DFT results

According to GFN1-xTB (tight binding), anatase TiO2 (space group I41/amd) has a calculated VBM–CBM gap of 1.7 eV. As measured, it has a band gap of 3.18 eV (anatase).
At the BLYP level, Ta5Al2C3 (space group R-3m) (+2% biaxial strain in the (0001) plane) shows a calculated VBM–CBM gap of 0.0 eV.
According to HSE06@PBE, ordered GeS0.25Te0.75 (space group Pm) (+1.5% equibiaxial strain in (001)) (remark: doubtful: the k-points may have missed a band edge, or a crossing of bands) has a calculated VBM–CBM gap of 0.8 eV.
According to GW (G₀W₀@PBE), InSc2N3 (space group I4/mmm) has a calculated VBM–CBM gap of 1.5 eV.
According to DFT (PBEsol), hexagonal tungsten mononitride (space group P-6m2) (+3% (0001) biaxial strain, out-of-plane dimension fixed) has a calculated VBM–CBM gap of 0.0 eV.
At the HSE06+D3(BJ)-ATM level, ordered Hf0.75Zr0.25O2 (space group I-42m) shows a calculated VBM–CBM gap of 6.1 eV.
At the GW (G₀W₀@PBE) level, Sc2InBN4 (space group Cm) shows a calculated VBM–CBM gap of 1.5 eV.
According to PBE0, Sn3GeO4 (space group Cm) has a calculated VBM–CBM gap of 2.9 eV.
At the PBE+rVV10L level, WV2TaCN3 (space group P3m1) shows a calculated VBM–CBM gap of 0.0 eV.
At the AM05 level, ordered AlP0.5As0.5 (space group R3m) (+0.5% equibiaxial strain in (0001)) shows a calculated VBM–CBM gap of 1.3 eV.
According to PBE+D3(BJ), sulphur (space group P3121) has a calculated VBM–CBM gap of 1.6 eV. In experiments on S (Fddd), the band gap is 2.6 eV (300 K).
According to PBE0@PBE, lithium zinc thiophosphate (space group I-4) (-4.5% (001) biaxial strain, out-of-plane dimension fixed) has a calculated VBM–CBM gap of 4.4 eV. In the lab, unstrained LiZnPS4 (I-4) shows a band gap of 3.38 eV (powder, optical gap).